Q: What does PBE give for Ge₃Sc₂Se₃Te₃ (C2/m) (+1.6% uniaxial strain parallel to [001])?
A: The volume is 26.4 Å³ per atom.

Task: estimate the r2SCAN result for ordered Sc₀.₇₅In₀.₂₅N (I4/mmm).
Answer: volume 11.7 Å³ per atom

Q: What does PBE give for LaLuTa₂O₈ (P2)?
A: The volume is 13.2 Å³ per atom.

Q: What does r²SCAN+D3(BJ) give for SiBr₃ (C2/m)?
A: The volume is 33.5 Å³ per atom.
Experiment gives it a volume of 33.76 Å³/atom (173 K, diffraction).

Q: What does PBEsol give for ordered In₀.₅Al₀.₅P (P4̄m2)?
A: The volume is 22.8 Å³ per atom.

Q: What does MACE-MPA-0 (machine-learned potential) give for PtPdSi₂ (Pmn2₁)?
A: The volume is 15.0 Å³ per atom.

Q: What does PBE+U give for Tl₂VO₂F (C2/m)?
A: The volume is 15.8 Å³ per atom.

Task: estimate the PBE+SOC result for HfSiC2 (P63mc) (+1% biaxial strain in the (10-10) plane).
Answer: volume 13.5 Å³ per atom

Q: What does PET-OMat-S+D3(BJ) (machine-learned potential) give for trigonal Te (P3221) (-4.5% uniaxial strain along [1-100])?
A: The volume is 32.5 Å³ per atom.
Experimentally, unstrained Te (P3121) has a volume of 34.00 Å³/atom (diffraction).

Q: What does PET-OMAD-S (machine-learned potential) give for ordered GeS₀.₅Se₀.₅ (R3̄m)?
A: The volume is 20.2 Å³ per atom.

Task: estimate the PET-OMat-S (machine-learned potential) result for MnCuB₈ (C2/m) (under 3 GPa pressure).
Answer: volume 7.7 Å³ per atom

Task: estimate the r2SCAN result for ordered Sc₀.₅In₀.₅N (P4/mmm).
Answer: volume 12.1 Å³ per atom